DFT results

Crystal & Space group & Case & lab value & Method & Remark & Result \\
\hline
Li3Al5Te8 & P1 & - & - & r2SCAN+rVV10 & - & bulk modulus B$_{0}$ 31 GPa \\
Bi1 Na1 O4 Ti1 & P2/c & - & - & r2SCAN+rVV10 & - & E$_{f}$ -2.4 eV per atom \\
F18 Ga3 K4 Li3 Tl2(11$\bar{2}$0) & P$\bar{3}$m1 & - & - & r2SCAN meta-GGA & - & ionisation energy 7.4 eV \\
Lu8 O11 & Cc & - & - & r2SCAN meta-GGA & - & density ρ 9.39 g/cm3; energy relative to competing phases 29 meV atom⁻¹; cohesive energy per atom 7.16 eV per atom \\
Na3 O3 P1 S1 & R3c & - & - & r2SCAN meta-GGA & - & E$_{f}$ -2.1 eV per atom \\
KBaScMoO6 & F-43m & - & - & r2SCAN meta-GGA & - & theoretical bandgap 2.0 eV \\
Au2 Zr1 & I4/mmm & - & - & r2SCAN meta-GGA & - & density ρ 14.32 g/cm3; energy relative to competing phases -36 meV atom⁻¹; cohesive energy per atom 4.82 eV per atom; density of states at the Fermi level 0.34 per eV per atom \\
Ga2 Hg1 Se2 & R$\bar{3}$m & - & - & vdW-DF3-opt2 & - & V/N 27 Å^3/atom \\
Ba2 Cs3 Nb2 O8 & Cmcm & - & - & r2SCAN+rVV10 & - & magnetic moment 0.0 μB per atom \\
Al3 Fe5 Mn1 Ti1 W2 & I$\bar{4}$m2 & - & - & r2SCAN meta-GGA & - & shear modulus G 164 GPa; E-modulus 402 GPa \\
BaLa6ThAs7S & P4/mmm & - & - & r2SCAN+rVV10 & - & magnetic moment 0.0 μB per atom \\
Ti2P3 & P63/mmc & - & - & r2SCAN meta-GGA & - & E$_{f}$ -0.9 eV per atom \\
Yb2LuTaO6 & P21/c & - & - & r2SCAN meta-GGA & - & V/N 13 Å^3/atom \\
ordered Cs$_{0.5}$Na$_{2}$Li$_{0.5}$Lu$_{5}$O$_{9}$ & C2/m & - & - & r2SCAN meta-GGA & - & V/N 15 Å^3/atom \\
Ca1 Pd1 Si2 Zn1(213) & I$\bar{4}$m2 & - & - & r2SCAN meta-GGA & - & E$_{surf}$ 1.2 J m⁻² \\
F8 Ga2 In1 Rb1 & Pmmn & - & - & r2SCAN+rVV10 & - & E$_{f}$ -2.8 eV per atom \\
K2 O7 Sn3 & P$\bar{1}$ & - & - & HSE06 hybrid DFT & - & theoretical bandgap 4.1 eV \\
K4LiMg2GaAs4 & I-42m & As vacancy & - & the study of a defect in DD-RSH-CAM (with r2SCAN+rVV10's lattice and size correction) & - & donor ionisation energy E$_{C}$ − E$_{D}$ calculated with DD-RSH-CAM 0.56 eV; E$_{A}$ − E$_{VBM}$ of the defect (DD-RSH-CAM) 2.28 eV; absolute offset of the deepest arsenic vacancy level from the nearest band edge with the DD-RSH-CAM hybrid functional 0.56 eV \\
Ga2 Ge1 O5 & Pnnm & - & - & HSE06 hybrid DFT & - & theoretical min. direct gap 4.48 eV \\
O4 Po1 Si1(101) & I4$_{1}$/amd & - & - & r2SCAN meta-GGA & - & E$_{surf}$ 0.8 J m⁻² \\
Ir2 Zn1 Zr1(111) & P4/mmm & - & - & r2SCAN meta-GGA & - & work function Φ 4.7 eV \\
Ge13 K3 Si4(100) & Fd$\bar{3}$m & - & - & r2SCAN meta-GGA & perhaps lowered by a distortion & E$_{surf}$ 0.5 J m⁻² \\
Al1 As2 Li3 & Cmce & - & - & r2SCAN meta-GGA & - & bulk modulus B$_{0}$ 45 GPa \\
RbCuSi2 & Fd-3m & - & - & r2SCAN meta-GGA & - & theoretical bandgap 0.0 eV \\
As2 Ir4 Si3 Te3(010) & P1 & - & - & r2SCAN+rVV10 & - & E$_{surf}$ 1.4 J m⁻² \\
Sc2HfGeSe6 & C2/m & - & - & r2SCAN meta-GGA & - & V/N 25 Å^3/atom \\
Al8 La5 O24 Sr1 Th2(100) & P$\bar{4}$m2 & - & - & r2SCAN meta-GGA & - & E$_{surf}$ 1.4 J m⁻² \\
Ag2AuIn3O6 & C2/m & - & - & r2SCAN+rVV10 & - & bulk modulus B$_{0}$ 135 GPa \\
enargite-type Cu$_{3}$PSe$_{4}$ & - & - & band gap 1.4 eV (powder, 295 K, diffuse reflectance) & HSE06 hybrid DFT & - & theoretical bandgap 1.1 eV \\
OsSi2P4 & P1 & - & - & an optimally tuned hybrid with spin-orbit coupling & - & theoretical bandgap 1.1 eV \\
Ga1 W1 Zn2(111) & P4/mmm & - & - & r2SCAN meta-GGA & - & work function Φ 4.8 eV \\
B2 Cr1 & P6$_{3}$/mmc & - & B2 Cr1 (P6/mmm): ordered moment 0.5 μB (for Cr, in a cycloidal order, by neutron scattering, on a very thin sample) & r2SCAN meta-GGA & the magnetic order is undecided & maximum magnetic moment on an individual atom 0.27 μB; net magnetization 0.00 T; magnitude of the spin polarization at the Fermi level 0.00 %; FM stabilisation energy against the most favourable competing order -3 meV per magnetic atom \\